Calculated properties

As measured, unstrained HgTe (F-43m) has a volume of 33.85 Å³/atom (diffraction). When zinc blende mercury telluride (-0.5% [110] uniaxial strain) is calculated with Stillinger-Weber (force field), the average volume per atom is 33.6 Å^3/atom.

When SrMnIrP2 [I-4m2] is calculated with HSE06, the near-Fermi-level density of states (DOS, window half-width ≈ 0.2 eV) is 0.354 states/eV per atom.

When SnSiGe2 [P3m1] is calculated with r2SCAN, the cell parameter a is 4.109 Å, the c lattice constant is 6.821 Å, the crystal density is 4.861 g/cc, the mean nearest-neighbour distance is 2.499 Å, the shortest Ge–X distance (X in the first shell) is 2.467 Å and the longest Ge bond length in the first coordination shell is 2.575 Å.

We ran Tersoff (force field) on SiGe [P-6m2] (at 1.5 GPa) and found that its average volume per atom is 20.9 Å^3/atom.

We ran HISS on BaSrCdB2O6 [Cm] and found that its speed of sound (shear waves, polycrystal) is 2.787 km/s and its Debye temperature ΘD from the average sound velocity is 395.6 K.

We ran HSE06 on Ba2LaNbO6 [R-3] (+1.6% biaxial strain in the (0001) plane) and found that its calculated lowest direct band-gap energy E_dir is 4.652 eV.

We ran r2SCAN on TaMo3 [Fm-3m] and found that its ρ(300 K) is 5.8 μΩ-cm.

We ran HSE06 on Rh2Pd3 [I4/mmm] and found that its average volume per atom is 14.3 Å^3/atom.